r2SCAN run on orthorhombic MgSiN2 (Pna2_1, #33), at 2 gigapascals finished: m_h* (harmonic average over directions) = 1.408 mₑ, median optical excitation energy = 9.965 eV
LDA run on orthorhombic WSn2 (Fddd, #70), cell parameters taken from CrSn2 finished: electronic density of states near the Fermi level (within about 0.4 eV) = 0.413 states/eV per atom
HSE06+BSE run on triclinic C6H12N2Te4 (P-1, #2) finished: median optical excitation energy = 4.091 eV
HSE06 run on CuPS3 (P42/mnm), at 2 GPa finished: average volume per atom = 20.2 Å³ per atom
WC run on monoclinic K3BSb2 (C2/c, #15), cell parameters taken from K3BAs2 finished: m_h* (harmonic average over directions) = 0.595 mₑ
PET-OMAD-S (machine-learned potential) run on ZnRhTe (F-43m), +1.2% biaxial strain in the (110) plane finished: average volume per atom = 19.1 Å³ per atom
BEEF-vdW run on Fe3Pt (P2/m) (remark: without LO-TO splitting) finished: highest optical phonon frequency at Γ = 267 1/cm
PBEsol run on orthorhombic YScO3 (Pnma, #62) finished: median optical excitation energy = 8.142 eV
PBEsol run on tetragonal Lu4ScTl5 (P4/mmm, #123) finished: average volume per atom = 24.2 Å³ per atom
LDA (VWN) run on orthorhombic YAl (Cmcm, #63) finished: electronic density of states near the Fermi level (within about 0.2 eV) = 1.197 states/eV per atom, average Fermi velocity = 2.674 10⁵ m/s
LAK run on monoclinic Cd5BeS3Te3 (Cm, #8), (001) biaxial strain, ε = -3.6% finished: electron band mass = 0.17 mₑ
r2SCAN run on monoclinic Hf2TiRuO8 (C2/m, #12) finished: average volume per atom = 11.5 Å³ per atom
HSE06 run on orthorhombic Cs2CaMgAg2S4 (C222, #21) finished: calculated E_g (direct) = 3.552 eV, median optical excitation energy = 7.054 eV
revPBE0 run on PbSnO3 (C2/m), -0.75% biaxial strain in the (001) plane finished: calculated E_g (direct) = 3.839 eV [measured: unstrained PbSnO3 (Fd-3m): band gap = 2.8 eV (powder, UV-vis diffuse reflectance)]
MVS run on orthorhombic KInTe (Cmcm, #63) finished: electron band mass = 0.20 mₑ
r2SCAN run on Sr (Im-3m), -1.5% biaxial strain in the (111) plane finished: lattice parameter a = 4.769 Å, ρ = 2.683 g cm⁻³, average nearest-neighbor distance = 4.113 Å, shortest Sr–X distance (X in the first shell) = 4.113 Å, distance from strontium to the furthest atom in its first coordination sphere = 4.182 Å, ε_⊥ (normal to the (111) plane) = 0.357 % [measured: unstrained Sr (γ, bcc, Im-3m): a = 4.84 Å (above 605 C), density = 2.52 g/cm³ (high-temperature phase, actual measurement temperature unclear)]